DFT results

cubic Pt2Si (space group Fm-3m) by SevenNet-l3i5 (machine-learned potential) (remark: without LO-TO splitting) → highest zone-center phonon 280 cm⁻¹
wurtzite AlAs (space group P63mc) by PBE+D3(BJ) → static dielectric constant 11; vs lab value: AlAs (F-43m): static permittivity = 10.06 (300 K, derived from the measured refractive index)
Mo2S3Se, two-dimensional crystal by AM05 → electron effective mass 0.50 electron masses
tetragonal HfZr2SiO8 (space group I-4) by PBE+U (remark: doubtful) → electron effective mass 2.79 electron masses
BiScSTe2, sheet, +3% biaxial strain in its plane by HSE06 hybrid DFT → calculated smallest direct gap 1.378 eV
trigonal GaIn2P2As (space group P3m1), same cell size and shape as In2GaP2Sb by DFT-LDA → bulk modulus 50 GPa
rhombohedral Al2Mg3O6 (space group R3m) by DFT (PBEsol) → lowest optical phonon at the zone centre (negative if imaginary) 81.99 cm⁻¹
TiRuIrAl (space group P4mm), +1% uniaxial strain along [110] by r2SCAN meta-GGA → lowest optical phonon at the zone centre (negative if imaginary) 139.7 cm⁻¹
brookite (TiO2), -2% axial strain in the [001] direction by DFT (PBE) → longest distance from O to its first shell of neighbours 2.072 Å, mean transverse strain 0.660 %
PtWSe4, two-dimensional crystal by DFT (PBEsol) → density of states within about 0.2 eV of the Fermi level 0.502 states/eV per atom
orthorhombic SnGe2C3 (space group Imm2) by PET-MAD-S 1.6 (machine-learned potential) (remark: without LO-TO splitting) → highest zone-center phonon 729 cm⁻¹
rhombohedral Ge2Si3C3Sn2 (space group R3m), ε_biax = +1% in the (0001) plane by DFT (PBEsol) (remark: doubtful: the k-mesh, or the interpolation on it, may be too coarse) → density of states within about 0.2 eV of the Fermi level 0.080 states/eV per atom